{"formula": "calcite LuBO3", "sg": "R-3c", "experiment": "volume 11.31 Å³/atom (diffraction)", "xc": "DFT-r2SCAN", "mean atomic volume [Å³/atom]": 11.3}
{"formula": "orthorhombic ZrMoGe", "sg": "Cmce, No. 64", "xc": "linear response in PBEsol", "total EPC strength": 0.61}
{"formula": "LiBe3NOF8", "sg": "R3", "xc": "HSE06+D3", "total magnetic moment per atom [μ_B/atom]": 0.00}
{"formula": "monoclinic Cs2HgZn2SnTe6", "sg": "C2/c, No. 15", "xc": "r2SCAN+rVV10", "formation energy [eV per atom]": -0.66}
{"formula": "cubic Cs4Zn4Ga13Sb17", "sg": "F-43m, No. 216", "case": "temperature: 300", "xc": "Boltzmann equation in PET-MAD, on a structure that the potential relaxed and DFT didn't", "average κL at room temperature (MLIP, BTE) [W m-1 K-1]": 3.61, "BTE-calculated κ_latt in the direction of easiest heat flow at room temperature (ML interatomic potential) [W m-1 K-1]": 3.61, "lowest directional lattice thermal conductivity at room temperature from the Boltzmann transport equation with a machine-learning interatomic potential [W m-1 K-1]": 3.61, "κL anisotropy (max/min) at room temperature from the phonon BTE with an ML potential": 1.00, "isotopically pure mean κL at room temperature (MLIP, BTE) [W m-1 K-1]": 3.63, "average fractional linewidth Γ/ω at room temperature from the phonon BTE with an ML potential [%]": 0.81}
{"formula": "hexagonal ScIn5Se3S6", "sg": "P63cm, No. 185", "case": "carriers: electrons", "xc": "HSE06 with spin-orbit coupling where it matters, over all directions", "electron effective mass [m₀]": 0.45}
{"formula": "triclinic NaAsP2O7", "sg": "P1, No. 1", "xc": "HSE06, on the structure from r2SCAN", "optical dielectric constant ε∞ calculated with HSE06": 2.88}
{"formula": "Tb12P3Se10", "sg": "P-1", "xc": "r2SCAN, for the best-conducting or the mean polarisation", "remark": "above a zero of ε1 at 1.92 eV that is too damped to count", "lowest plasmon resonance energy (max-conductivity or avg. polarization) [eV]": 17.11}
{"formula": "monoclinic AgAuSb2Te2", "sg": "Cc, No. 9", "case": "(112) surface", "xc": "r2SCAN+rVV10", "specific surface energy [J/m²]": 0.51}
{"formula": "tetragonal AgGa2AsS2", "sg": "P-4m2, No. 115", "case": "bands: hse06, direction: fastest, kelvin: 300, field: 100, length: 50", "xc": "ensemble Monte Carlo (on r2SCAN's valleys corrected by HSE06)", "peak electron drift velocity [10⁷ cm/s]": 1.89, "applied field needed to bring electrons to 90% of their highest drift velocity [kV/cm]": 17, "field Ep at the maximum of the electron velocity-field characteristic [kV/cm]": 24, "percentage fall in electron velocity from its maximum on doubling the field [%]": 29, "electron drift velocity at 100 kV/cm [10⁷ cm/s]": 0.94, "average carrier energy for electrons under a 100 kV/cm applied field [eV]": 0.638}
{"formula": "hexagonal Ba2PtIn2As3", "sg": "P-6m2, No. 187", "xc": "r2SCAN+rVV10", "bulk modulus K [GPa]": 59}
{"formula": "cubic triiron silicide (Fe3Si)", "sg": "Pm-3n, No. 223", "experiment": "Fe3Si (D0_3 (AlFe3 type), Fm-3m): saturation moment per atom 1.21 μB (6.5 K)", "xc": "revTPSS", "total magnetic moment per atom [μ_B/atom]": 1.62}